Calculated properties

trigonal ordered HfSe1.8Te0.2 (space group P3m1) by TM → N(E) within ~0.4 eV of EF 0.167 states/eV per atom
LiNbO3-type zinc tin trioxide, +3.6% uniaxial strain along [1-100] by DFT-HSE06 → avg. transverse strain εT -1.137 %
monoclinic tetraphosphorus nonasulfide (P4S9) (space group P21/c), -1% uniaxial strain along [100] by HSE06+D3(BJ) → calculated band gap 3.44 eV
hexagonal Ca3Au2AgTl3 (space group P-62m), +3% biaxial strain in the (0001) plane, other dimensions held by TM (remark: doubtful) → N(E) within ~0.2 eV of EF 0.545 states/eV per atom
tetragonal Ba3ScPt4 (space group P4/mmm) by HSE03 → calculated band gap 0.00 eV
Fe3Ir2PdNi6 (space group Pmm2), -1.2% biaxial strain in the (001) plane by DFT-r2SCAN → magnetic moment 1.24 μ_B/atom
trigonal AuNiF6 (space group P3) by DFT-PBEsol → N(E) within ~0.4 eV of EF 0.451 states/eV per atom, spin polarization near EF -31.24 %, largest single-site spin moment (m_max) 1.326 Bohr magnetons, relative energy vs. R-3 ordering -6.857 meV per atom
monoclinic MgVI4 (space group P2/m) by HSE06+D3(BJ) → magnetic moment 0.50 μ_B/atom
Sc6SeTe8 (space group P3m1), +2% biaxial strain in the (0001) plane, other dimensions held by r2SCAN+rVV10 → calculated lowest direct bandgap 1.356 eV
Hg3Zn5S7Se (space group P3m1) by DFT-r2SCAN → hole effective mass mh* harmonically averaged over directions 0.364 mₑ
orthorhombic TaRhCoPt (space group Pmmm), -1% uniaxial strain along [001] by DFT-PBEsol → lattice parameter a 3.750 Å, cell length b 3.834 Å, unit-cell parameter c 3.825 Å, ρ_calc 16.24 g/cm3, mean nearest-neighbor separation 2.678 Å, minimum distance from Ta to its nearest neighbors 2.678 Å
tetragonal Cu5Zn4Tl (space group P4/mmm) by DFT-HSE06 (remark: doubtful: it includes the strain energy of another functional's geometry) → E_f -0.02 eV atom⁻¹
In3Ga2Sb2As3 (space group Cm) by DFT-r2SCAN → E_f -0.31 eV atom⁻¹
monoclinic C6H2Cl2O4 (space group P21/c) by HSE06+D3 → lattice parameter a 7.631 Å, cell length b 5.448 Å, unit-cell parameter c 10.41 Å, ρ_calc 1.949 g/cm3, mean nearest-neighbor separation 1.255 Å, conventional unit cell angle β 124.7 degrees; vs measured: a = 7.534 Å (single crystal, 100 K, single-crystal X-ray diffraction, on the paper's own axes)
hexagonal Mo4CuGeC2 (space group P-6m2), on the lattice of Mo4AuGeC2 by DFT-PBEsol → N(E) within ~0.2 eV of EF 0.622 states/eV per atom, G_Hill 76.75 GPa, isotropic Young's modulus in the Voigt–Reuss–Hill (VRH) scheme 200.8 GPa, elastic stiffness coefficient c11 303.7 GPa, elastic stiffness coefficient c12 103.0 GPa, elastic stiffness coefficient c13 130.4 GPa
monoclinic MoNbAs3 (space group C2/m), -0.8% biaxial strain in the (100) plane by DFT-r2SCAN → atomic volume 18.3 Å3/atom
monoclinic FrNa2LiCu2P2 (space group C2/m), at 4 GPa by DFT-r2SCAN → optical transition energy (median) 3.438 eV
orthorhombic In3BP2As2 (space group Cmm2) by DFT-HSE06 → calculated band gap 0.80 eV
trigonal Ag3Ir2Co5 (space group P3m1) by DFT-PBEsol → ρ_calc 12.67 g/cm3, mean nearest-neighbor separation 2.517 Å, lattice parameter a 2.655 Å, unit-cell parameter c 21.53 Å, ⟨dNN⟩ (Ag site, 12-fold coordination) 2.747 Å
orthorhombic In2B2NAs3 (space group Amm2) by DFT-PBEsol → N(E) within ~0.2 eV of EF 0.459 states/eV per atom
orthorhombic TiTaCu5Pt (space group Pmm2), -2.4% biaxial strain in the (001) plane by DFT-r2SCAN → N(E) within ~0.2 eV of EF 0.633 states/eV per atom, average in-plane normal stress (+ tensile, − compressive) -5.898 GPa
NbV2P (space group Cmcm), -3% biaxial strain in the (001) plane by DFT-r2SCAN (remark: doubtful) → strain-induced change in total energy 32.75 meV per atom
tetragonal Ta4VCr5 (space group P4/mmm) by DFT-r2SCAN → E_f 0.11 eV atom⁻¹
rhombohedral Fe3RhSi4 (space group R3) by DFT-r2SCAN → N(E) within ~0.2 eV of EF 0.453 states/eV per atom, spin polarization near EF -70.47 %, largest single-site spin moment (m_max) 1.288 Bohr magnetons